{"compound": "lithium metazirconate(100) surface", "space_group": "Cmmm", "system": "4.2 Å thick film", "method": "r²SCAN", "calculated band gap [eV]": 4.93, "experimental value": "bulk Li2ZrO3 (C2/c): smallest direct gap 5.5 eV (powder, UV-vis diffuse reflectance)"}
{"compound": "PdCd", "system": "(110) film, about 11 Å thick, with Zn for the outermost Cd", "method": "PBEsol", "calculated band gap [eV]": 0.00}
{"compound": "InAl3BAs5(11-20) surface", "space_group": "R3m", "system": "5.9 Å thick film", "method": "HISS", "calculated band gap [eV]": 0.79}
{"compound": "TiRuRhAl", "space_group": "F-43m", "method": "optB88-vdW", "calculated band gap [eV]": 0.00}
{"compound": "MnNi2Ga3(110) surface", "space_group": "P4/mmm", "system": "3.9 Å thick film", "method": "PBEsol+DMFT", "calculated band gap [eV]": 0.00}
{"compound": "Ru3CuAl2", "space_group": "P-3m1", "method": "rev-vdW-DF2", "calculated band gap [eV]": 0.00}
{"compound": "Ba2NF", "space_group": "R-3m", "method": "HSE03", "calculated band gap [eV]": 1.70}
{"compound": "KVCl6(110) surface", "space_group": "F-43m", "system": "17.0 Å thick film", "method": "HISS", "calculated band gap [eV]": 2.43}
{"compound": "Ag2InBS4(100) surface", "space_group": "I-4", "system": "8.3 Å thick film", "method": "HSE06", "calculated band gap [eV]": 2.19}
{"compound": "Mg6Ir2Ag", "space_group": "P-3m1", "system": "(0001) surface, 8.5 Å film", "method": "HSE06", "calculated band gap [eV]": 0.00}
{"compound": "BaCrS2", "space_group": "P4/nmm", "method": "HSE06", "remark": "doubtful", "calculated band gap [eV]": 0.71}
{"compound": "Mg2NbIr(110) surface", "space_group": "F-43m", "system": "9.0 Å thick film", "method": "PBEsol", "calculated band gap [eV]": 0.00}